Simulation summary

1. RuW2 [No. 139]: DFT-LDA cell volume per atom 14.9 Å³ per atom
2. chalcopyrite CdGeP2 [I-42d], I-42d order: PET-OMAD-S (machine-learned potential) cell volume per atom 22.1 Å³ per atom; vs experimental value: CdGeP2 (I-42d): volume = 22.15 Å³/atom (diffraction)
3. 3R-Lu2CCl2, under 3 GPa: rev-vdW-DF2 cell volume per atom 18.9 Å³ per atom
4. Mo2TiSe6 [No. 156]: r2SCAN+D3(BJ) cell volume per atom 20.8 Å³ per atom
5. C6H8Cl2N2Ni [P2/c], at 1.5 GPa: r2SCAN+rVV10 cell volume per atom 10.0 Å³ per atom
6. SnIn4C2Se [No. 187]: WC cell volume per atom 19.2 Å³ per atom
7. SnLu2O [No. 129], uniaxial strain ε = +4.5% along [110]: SevenNet-l3i5 (machine-learned potential) cell volume per atom 20.8 Å³ per atom
8. hafnium titanate (HfTiO4) [No. 113]: DFT-LDA cell volume per atom 11.1 Å³ per atom
9. C4H10Se [No. 4]: HSE06+D3(BJ) cell volume per atom 9.3 Å³ per atom
10. NbGa4Se8 [No. 12]: r²SCAN cell volume per atom 24.6 Å³ per atom
11. C7H4NiO2S7 [No. 15], under 4 GPa: HSE06+D3(BJ) cell volume per atom 12.4 Å³ per atom; vs experimental value: C7H4NiO2S7 (C2/c) at ambient pressure: volume = 15.38 Å³/atom (diffraction)
12. B4NP2As [No. 25]: r²SCAN cell volume per atom 10.6 Å³ per atom